First-principles data

LDA run on V4ZnC2S [P-6m2], (11-20) surface, 6.0 Å film finished: WF = 4.37 eV
HSE06 run on Ba2SrAlO [P4/mmm] finished: K0 = 35 GPa
PBEsol run on CsKSSe [P3m1, no. 156] finished: CBM effective mass = 0.41 m_e
PBEsol run on Sr2PdIn2Sn4 (101) surface [I4/mmm, no. 139], thickness t = 5.7 Å finished: WF = 3.28 eV
r2SCAN run on Co4PtNi (11-20) surface [P6/mmm, no. 191], thickness t = 6.0 Å finished: magnetic moment = 1.49 μB per atom
r2SCAN run on BaCa2Mg2Sn2 [R-3m, no. 166], Ag on the Mg site, 1 of 8 replaced finished: unit-cell edge length a = 5.077 Å, length of lattice vector c = 29.17 Å, average bond length at the dopant site (6 nearest neighbors) = 3.048 Å, relative change in volume per atom = -0.344 %
r2SCAN run on Ba6Au2Al (100) surface [Fmmm, no. 69], thickness t = 11.4 Å finished: γ_surf = 0.40 J m⁻²
HISS+SOC run on CsBr3 [R-3m], (11-20) surface, 6.4 Å film finished: theoretical Eg^dir = 3.818 eV
PET-OMAD-S (machine-learned potential) run on Ti2TaRuAl4 [Pmm2, no. 25], neutral Ti-on-Ta antisite, 32-atom cell, chemical potentials of the pure elements finished: defect formation energy = -0.42 eV
MACE-MPA-0 (machine-learned potential) run on YScAl2N4 [R3m], Zr substituting for Y, 1 in 4 finished: energy of substitution = -0.82 eV
PBEsol run on CuAgSb2S4 [Pmn21] finished: average volume per atom = 21.2 Å³/atom
r2SCAN+SOC run on SrAl3Si [I4mm], neutral Si vacancy, 45-atom cell finished: DOS near EF (about ±0.4 eV) = 0.327 states/eV per atom
PBEsol run on PtAgBi2O6 [R3], neutral O vacancy (3-fold site), 30-atom cell, from the pure elements finished: defect formation energy = 1.79 eV
HSE06 run on CdI2-type palladium ditelluride, Sb on the Pd site, 1 of 9 replaced (remark: doubtful) finished: DOS near EF (about ±0.4 eV) = 0.379 states/eV per atom
HSE06 run on Sc6Ga2N (111) surface [Fm-3m, no. 225], thickness t = 20.1 Å finished: theoretical VBM–CBM gap = 0.00 eV
mTASK run on chalcopyrite copper thiogallate, Pd on the Cu site, 1 of 8 replaced finished: theoretical widest gap in the density of states around EF = 1.626 eV, theoretical HOMO-LUMO energy gap ΔEHL = 0.000 eV [experiment: undoped CuGaS2 (chalcopyrite, I-42d): band gap 2.43 eV]
HISS run on TaFe4In [F-43m, no. 216], neutral In-on-Ta antisite, 24-atom simulation cell finished: DOS near EF (about ±0.4 eV) = 0.429 states/eV per atom, electron spin polarization in an energy window around EF = -40.19 %, total spin magnetic moment of the cell = 40.47 Bohr magnetons, largest single-site spin moment (m_max) = 3.010 Bohr magnetons
WC run on Zr3Ti2Ag [P4/mmm] finished: DOS near EF (about ±0.2 eV) = 1.224 states/eV per atom
r2SCAN run on Cd2Hg2ZnS5 [I-4m2, no. 119] finished: mh* (harmonic average over directions) = 0.253 m_e
PET-OMat-S (machine-learned potential) run on Ta3VW2 [P4/mmm], (110) surface, 6.8 Å film finished: γ_surf = 2.59 J m⁻²
vdW-DF2 run on AgGa2AsTe2 [I-4m2, no. 119] finished: average volume per atom = 32.4 Å³/atom
HSE06 run on Nb2Rh5Pt5 (100) surface [C2/m, no. 12], thickness t = 5.2 Å finished: DOS near EF (about ±0.2 eV) = 0.621 states/eV per atom
r2SCAN+D3(BJ)-ATM run on BaIrGe [P213] finished: heat of formation = -0.66 eV/atom
LDA run on Nb3B2 [P4/mbm, no. 127], Mo on the Nb site (6-fold site), 1 of 18 replaced (remark: doubtful: it includes the strain energy of another functional's geometry) finished: energy of substitution = 0.36 eV
r2SCAN+D4 run on In3AlN4 [Pmn2_1, no. 31], neutral N vacancy (site 3 of 4), 32-atom cell, chemical potentials of the pure elements finished: defect formation energy = 1.93 eV
PET-OMat-S (machine-learned potential) run on Mg3Al2Pb10S15 [Cm, no. 8], pair in the far arrangement (remark: doubtful: the cells may differ in a second way, such as a distortion that only some of them made, so their differences needn't come from the stated change) finished: E(pair) − E(isolated defects) = 0.209 eV
SevenNet-0 (machine-learned potential) run on V4AuC2S [P-6m2], (11-20) surface, 4.5 Å film finished: γ_surf = 1.96 J m⁻²
HSE06 run on RuCoCu [P-3m1, no. 164] (remark: doubtful: it includes the strain energy of another functional's geometry) finished: heat of formation = 0.12 eV/atom
HSE06 run on ScBi2AlO6 [P2_1/c, no. 14] finished: theoretical Eg^dir = 3.802 eV
r2SCAN run on MnTiF6 [Fm-3m], (001) surface, 11.9 Å film finished: IP = 6.73 eV
PBEsol run on TaVO5 [Pnma, no. 62], Ru on the vanadium site, 1 of 4 replaced finished: theoretical widest gap in the density of states around EF = 1.058 eV, theoretical HOMO-LUMO energy gap ΔEHL = 0.000 eV
r2SCAN run on Hg3SSe2 (100) surface [Cmc2_1, no. 36], thickness t = 12.8 Å finished: γ_surf = 0.16 J m⁻²